Rb₃Na₂CuSb₂ (R3̄m), (101̄1) slab, atoms: as cut
functional: r²SCAN+rVV10
ionisation potential from a semi-local functional: 1.83 eV
semi-local DFT electron affinity (EA): 0.51 eV

Lu₂SnS₄ (P4₁2₁2)
functional: DFT (r2SCAN)
volume: 26.0 Å3/atom

W3ReSi8 (Cmmm)
functional: DFT (r2SCAN)
volumetric mass density: 10.01 g/cm3
ΔE vs. competing phases: 39 meV/atom
E_coh per atom: 6.02 eV atom⁻¹
N(EF): 0.19 per eV per atom

Ta₆Nb₂C₅As₄ (P2/m)
functional: DFT (r2SCAN)
heat of formation: -0.58 eV atom⁻¹

CaTb₆PtI₁₂ (R3̄)
functional: r²SCAN+rVV10
heat of formation: -1.59 eV atom⁻¹

Co₄₇BeSi₂₃B (Pm)
functional: DFT (r2SCAN)
bulk modulus K: 231 GPa

BiAs₃O₆ (P1̄)
functional: r²SCAN+rVV10
total magnetic moment per atom: 0.00 Bohr magnetons per atom

AlHfTaN₄ (P4₁22), (210) slab
functional: DFT (r2SCAN)
E_surf: 1.78 J/m2

Zn₃MoO₆ (P4̄2₁m)
functional: r²SCAN+rVV10
bulk modulus K: 132 GPa

KNa₃GeNb₂TeO₁₂ (C2/m)
functional: DFT (r2SCAN)
calculated minimum direct band gap: 3.19 eV

BeSnF₄ (Cm)
functional: r²SCAN+rVV10
volumetric mass density: 4.07 g/cm3
E_coh per atom: 4.78 eV atom⁻¹

RaCaTi₂O₆ (Pm3̄m), (100) slab
functional: r²SCAN+rVV10
E_surf: 1.16 J/m2

Cu₄Al₃Te₇ (Cmc2₁)
functional: DFT (r2SCAN)
heat of formation: -0.36 eV atom⁻¹

NaTlV₂O₄(PO₄)₂ (P1̄)
functional: hybrid DFT (HSE06)
calculated E_gap: 3.53 eV

Fe₄Ni₅Pt₃ (Cmm2)
functional: DFT (r2SCAN)
shear modulus: 76 GPa
modulus of elasticity: 204 GPa

Ti₂MoN₃ (R3̄m), (0001) slab
functional: DFT (r2SCAN)
E_surf: 1.38 J/m2

CaHfN₂ (P4/nmm)
functional: DFT (r2SCAN)
volume: 15.7 Å3/atom

EuB2O4 (P21/c), (010) surface
functional: DFT (r2SCAN)
E_surf: 0.67 J/m2

Ba₆PbGe₁₄Si₉O₅₄ (Pm)
functional: DFT (r2SCAN)
volume: 13.8 Å3/atom

Nb₂Ge (Pnma)
functional: DFT (r2SCAN)
shear modulus: 101 GPa
modulus of elasticity: 256 GPa

Na3Al2V3O12 (Ia-3d)
functional: r²SCAN+U
volume: 11.1 Å3/atom

LiNbO₂ (P6₃/mmc)
functional: DFT (r2SCAN)
volumetric mass density: 5.63 g/cm3
ΔE vs. competing phases: 57 meV/atom
E_coh per atom: 5.97 eV atom⁻¹

Co₅Ni₂Sn₆Sb (P6/mmm)
functional: DFT (r2SCAN)
volume: 16.9 Å3/atom

Ba₄CuScHf₂O₉Se (P4/nmm)
functional: hybrid DFT (HSE06)
calculated E_gap: 2.86 eV

Zr₃GaBiN₂ (P2₁/m), (001) slab
functional: DFT (r2SCAN)
E_surf: 0.39 J/m2

Co2ZrO6 (Pbcn)
functional: DFT (r2SCAN)
remark: the magnetic order is undecided
total magnetic moment per atom: 0.22 Bohr magnetons per atom

lacunar spinel GaV₄Se₈ (F4̄3m)
functional: DFT (r2SCAN)
volume: 20.4 Å3/atom
lab value: volume = 20.02 Å³/atom (diffraction)

RbKCuP (Pnma)
functional: hybrid DFT (HSE06)
calculated E_gap: 1.74 eV

BiO(AsO₄) (C2/c), (110) slab
functional: r²SCAN+rVV10
ionisation potential from a semi-local functional: 10.30 eV
semi-local DFT electron affinity (EA): 8.84 eV

Cs₂HfW₂TeO₁₂ (C2/m), neutral oxygen-site vacancy (VO)
functional: hybrid DFT (HSE06)
M_tot(with vacancy) − M_tot(pristine): 0.00 μ_B

GaThTe₃ (R3̄)
functional: r²SCAN+rVV10
calculated E_gap: 1.24 eV

CaScAl₃O₇ (P2₁)
functional: hybrid DFT (HSE06)
minimum direct CB1–CB2 splitting near the CBM (HSE06, up to 5 eV): 0.68 eV